Task: estimate the optB86b-vdW result for HfTa4 intermetallic [C2/m].
Answer: D(E) averaged from about 0.2 eV below to about 0.2 eV above EF 1.490 states/eV per atom

Task: estimate the PET-OMat-S (machine-learned potential) result for ZrCu2Ga intermetallic [Fm-3m] (remark: without LO-TO splitting).
Answer: maximum zone-center phonon frequency (no LO-TO splitting) 205 cm⁻¹

Q: What does PBEsol give for ordered Cd0.6Mg0.4Se [R3m] (shear strain of +2.4% between the [1-100] and [11-20] directions)?
A: The frequency of the lowest Γ-point optical mode (negative values denote imaginary frequencies) is 24.98 cm⁻¹.

Task: estimate the HSE06 result for CoNi5 intermetallic [Cmmm].
Answer: mean atomic volume 11.1 Å^3/atom

Q: What does HSE06 give for cubic silicon nitride ((111) plane strained biaxially by +1%) (remark: without LO-TO splitting)?
A: The maximum zone-center phonon frequency (no LO-TO splitting) is 974 cm⁻¹.
Experimentally, unstrained Si3N4 (beta, P63/m) has a highest zone-centre phonon of 1045 cm⁻¹ (ceramic, 300 K, micro-Raman).

Q: What does r2SCAN+SOC give for BaSrPt2Ge6 (barium strontium platinum germanide) [Amm2] ([001] axis strained uniaxially by -1.5%)?
A: The mean atomic volume is 21.0 Å^3/atom.

Task: estimate the SevenNet-l3i5 (machine-learned potential) result for AuMnS2 (gold manganese sulfide) [R-3m].
Answer: bulk modulus B 107 GPa

Task: estimate the GFN1-xTB (tight binding) result for SbB3N4 [P-4m2].
Answer: mean atomic volume 8.1 Å^3/atom

Task: estimate the PBEsol result for FeMn4 intermetallic [I4/m] (remark: not the ground state; doubtful).
Answer: stiffness matrix element C33 441.4 GPa, stiffness matrix element C44 203.6 GPa, isotropic Poisson ratio (VRH) 0.291, isotropic aggregate VP 7.598 km s⁻¹, transverse sound velocity vt of the polycrystalline aggregate 4.127 km s⁻¹ and Debye characteristic temperature from elastic data 631.0 K

Q: What does HSE06 give for Zn3CdTeSe3 [Pm]?
A: The mean atomic volume is 25.9 Å^3/atom.

Q: What does r2SCAN give for wurtzite magnesium telluride (uniaxial strain ∥ [11-20]: -3%, transverse dimensions constant)?
A: The static dielectric constant κ is 7.1.
In experiments on unstrained MgTe (β, wurtzite, P63mc), the static permittivity is 6.1.

Task: estimate the LDA result for Fe4Ga3 intermetallic [I4/mmm] (using the Fe4Al3 cell parameters).
Answer: D(E) averaged from about 0.2 eV below to about 0.2 eV above EF 0.539 states/eV per atom, spin polarisation of the electronic states near the Fermi level -20.04 % and maximum atom-resolved spin moment 2.396 μB

Q: What does PET-OMAD-S (machine-learned potential) give for MgBeSn2As4 (magnesium beryllium tin arsenide) [I-4]?
A: The heat of formation is -0.20 eV/atom.

Q: What does r2SCAN+D4 give for MgCuZn2 intermetallic [Cmmm]?
A: The mean atomic volume is 14.4 Å^3/atom.

Q: What does r2SCAN give for stannite ZnCu2SiTe4 ([110] axis strained uniaxially by -1.5%)?
A: The energy relative to the unstrained structure is 1.421 meV atom⁻¹ and the σ (uniaxial, tension positive) is -1.149 GPa.

Q: What does PBEsol give for RbGaGeBrCl5 [P1]?
A: The electron effective mass m* is 0.98 m₀.

Q: What does HSE06+BSE give for Sr2CaMgO4 [Cmmm]?
A: The real part of the complex refractive index at 589 nm with excitonic effects is 2.057.

Q: What does LDA give for TaWGeSi3 [P4mm] (+1.6% biaxial strain in the (100) plane)?
A: The computed VBM–CBM gap is 0.00 eV.

Q: What does LDA give for YMnF6 (yttrium manganese fluoride) [Fm-3m]?
A: The D(E) averaged from about 0.2 eV below to about 0.2 eV above EF is 0.482 states/eV per atom, the spin polarisation of the electronic states near the Fermi level is 100 % and the maximum atom-resolved spin moment is 3.568 μB.

Task: estimate the LDA result for VCu [Cmmm].
Answer: mean atomic volume 11.9 Å^3/atom

Q: What does LDA give for Pt3Co3Ru3V2Ta [P-1]?
A: The D(E) averaged from about 0.4 eV below to about 0.4 eV above EF is 0.864 states/eV per atom.

Task: estimate the LDA result for ordered InSb0.5As0.5 [I-42d].
Answer: heat of formation -0.15 eV/atom

Task: estimate the r2SCAN result for NaLi2BiCl6 [R3].
Answer: heat of formation -1.71 eV/atom

Task: estimate the PET-OMAD-S (machine-learned potential) result for AgSnSb [F-43m].
Answer: mean atomic volume 25.4 Å^3/atom